Ca2(SO3)(SO4) in P-1 | HSE06 | calculated smallest valence-to-conduction band separation at the same k-point 6.42 eV | bandgap calculated with spin–orbit coupling (SOC) 6.37 eV
MgCs<sub>3</sub>F<sub>5</sub> in I4/mcm | r²SCAN | calculated smallest valence-to-conduction band separation at the same k-point 5.90 eV
CeLaTl<sub>2</sub>S<sub>4</sub> in P2/m | HSE06 | calculated smallest valence-to-conduction band separation at the same k-point 2.68 eV
Ti<sub>4</sub>BiS<sub>8</sub> in C2 | HSE06 | calculated smallest valence-to-conduction band separation at the same k-point 1.02 eV
manganese fluorosilicate in R-3 | HSE06 | calculated smallest valence-to-conduction band separation at the same k-point 6.92 eV
C<sub>5</sub>H<sub>9</sub>Cl<sub>2</sub>N<sub>3</sub> in P2<sub>1</sub>/c | HSE06 | calculated smallest valence-to-conduction band separation at the same k-point 4.15 eV | bandgap calculated with spin–orbit coupling (SOC) 4.15 eV
C<sub>11</sub>H<sub>8</sub>O<sub>3</sub> in P-1 | HSE06 | calculated smallest valence-to-conduction band separation at the same k-point 3.80 eV | bandgap calculated with spin–orbit coupling (SOC) 3.75 eV
Al(SO4)(OH)·3H2O in P-1 | HSE06 | calculated smallest valence-to-conduction band separation at the same k-point 7.67 eV | bandgap calculated with spin–orbit coupling (SOC) 7.65 eV
K3Pu2O5F2 in I4/mmm | HSE06 | calculated smallest valence-to-conduction band separation at the same k-point 2.84 eV
Sm<sub>3</sub>Si<sub>2</sub>O<sub>6</sub>Cl<sub>5</sub> in C2/m | HSE06 (remark: 4f levels left out) | calculated smallest valence-to-conduction band separation at the same k-point 6.14 eV
rutile GeO2 in P42/mnm | GW (G0W0 from r2SCAN) | calculated smallest valence-to-conduction band separation at the same k-point 4.40 eV | QP renormalization factor Z<sub>VBM</sub> 0.79 | renormalisation factor Z at the conduction-band minimum 0.84 | bandgap calculated with spin–orbit coupling (SOC) 4.40 eV | calculated min. direct gap (incl. SOC) 4.40 eV [experimental value: band gap 4.68 eV (rutile, 10 K, optical absorption), band gap 4.68 eV (rutile)]
CsAuBrCl2 in I4/mmm | HSE06 | calculated smallest valence-to-conduction band separation at the same k-point 1.13 eV | bandgap calculated with spin–orbit coupling (SOC) 1.08 eV | calculated min. direct gap (incl. SOC) 1.12 eV
ThCu<sub>2</sub>Na<sub>2</sub>S<sub>4</sub> in C2/m | HSE06 | calculated smallest valence-to-conduction band separation at the same k-point 1.84 eV | bandgap calculated with spin–orbit coupling (SOC) 1.84 eV | calculated min. direct gap (incl. SOC) 1.84 eV
strontium zirconate in C2/m | HSE06 | calculated smallest valence-to-conduction band separation at the same k-point 5.35 eV | bandgap calculated with spin–orbit coupling (SOC) 5.30 eV
C<sub>2</sub>H<sub>6</sub>F<sub>3</sub>NOSi in P2<sub>1</sub>/c | r2SCAN+rVV10 | calculated smallest valence-to-conduction band separation at the same k-point 6.25 eV
C<sub>12</sub>H<sub>13</sub>ClN<sub>2</sub>O in Pmn2<sub>1</sub> | HSE06 | calculated smallest valence-to-conduction band separation at the same k-point 3.86 eV | bandgap calculated with spin–orbit coupling (SOC) 3.85 eV
CdYNaF<sub>6</sub> in P3 | r²SCAN | calculated smallest valence-to-conduction band separation at the same k-point 6.16 eV
VTiCa<sub>2</sub>O<sub>6</sub> in P2<sub>1</sub>/m | HSE06 | calculated smallest valence-to-conduction band separation at the same k-point 2.24 eV
GaBaRbF<sub>6</sub> in P-31c | HSE06 | calculated smallest valence-to-conduction band separation at the same k-point 8.11 eV | bandgap calculated with spin–orbit coupling (SOC) 8.10 eV
CoNiTeO<sub>6</sub> in P4<sub>2</sub>nm | GW (G0W0 from HSE06) | calculated smallest valence-to-conduction band separation at the same k-point 1.03 eV | bandgap calculated with spin–orbit coupling (SOC) 0.91 eV | absolute energy difference between the majority- and minority-spin VBMs 0.10 eV | energy separation between the spin-up and spin-down conduction band minima 0.72 eV | QP renormalization factor Z<sub>VBM</sub> 0.67 | renormalisation factor Z at the conduction-band minimum 0.71
Ag<sub>2</sub>SrS<sub>2</sub> in P-3m1 | GW (G0W0 from r2SCAN) | calculated smallest valence-to-conduction band separation at the same k-point 1.94 eV | QP renormalization factor Z<sub>VBM</sub> 0.76 | renormalisation factor Z at the conduction-band minimum 0.80 | bandgap calculated with spin–orbit coupling (SOC) 1.93 eV | calculated min. direct gap (incl. SOC) 1.93 eV
HfRa<sub>2</sub>S<sub>4</sub> in I4/mmm | r2SCAN+rVV10 | calculated smallest valence-to-conduction band separation at the same k-point 1.34 eV | bandgap calculated with spin–orbit coupling (SOC) 1.24 eV
C15H11CrNO3 in P-1 | HSE06 | calculated smallest valence-to-conduction band separation at the same k-point 3.85 eV | bandgap calculated with spin–orbit coupling (SOC) 3.82 eV
YPb<sub>2</sub>KBr<sub>8</sub> in P2/m | HSE06 | calculated smallest valence-to-conduction band separation at the same k-point 3.90 eV | bandgap calculated with spin–orbit coupling (SOC) 3.25 eV | calculated min. direct gap (incl. SOC) 3.25 eV
LiAcS<sub>2</sub>O<sub>8</sub> in P-3m1 | HSE06 | calculated smallest valence-to-conduction band separation at the same k-point 7.35 eV | bandgap calculated with spin–orbit coupling (SOC) 7.36 eV | calculated min. direct gap (incl. SOC) 7.36 eV
C<sub>15</sub>H<sub>15</sub>F<sub>3</sub>N<sub>4</sub>O<sub>2</sub> in P-1 | r2SCAN+rVV10 | calculated smallest valence-to-conduction band separation at the same k-point 2.71 eV
MgGeWO6 in P-31c | HSE06 | calculated smallest valence-to-conduction band separation at the same k-point 3.97 eV | bandgap calculated with spin–orbit coupling (SOC) 3.90 eV | calculated min. direct gap (incl. SOC) 3.95 eV
AlSb<sub>2</sub>S<sub>4</sub>Br in C2/m | HSE06 | calculated smallest valence-to-conduction band separation at the same k-point 2.05 eV | bandgap calculated with spin–orbit coupling (SOC) 1.90 eV | calculated min. direct gap (incl. SOC) 2.00 eV
Ac<sub>3</sub>CeO<sub>6</sub> in R-3 | HSE06 | calculated smallest valence-to-conduction band separation at the same k-point 1.87 eV
Hg<sub>3</sub>S<sub>2</sub> in Fdd2 | r2SCAN+rVV10 | calculated smallest valence-to-conduction band separation at the same k-point 1.67 eV | bandgap calculated with spin–orbit coupling (SOC) 1.61 eV
C<sub>18</sub>H<sub>20</sub>N<sub>2</sub>NiO<sub>4</sub> in P-1 | HSE06 | calculated smallest valence-to-conduction band separation at the same k-point 3.22 eV | bandgap calculated with spin–orbit coupling (SOC) 3.18 eV
MgAg<sub>2</sub>K<sub>2</sub>Br<sub>6</sub> in C2/m | HSE06 | calculated smallest valence-to-conduction band separation at the same k-point 3.34 eV | bandgap calculated with spin–orbit coupling (SOC) 3.32 eV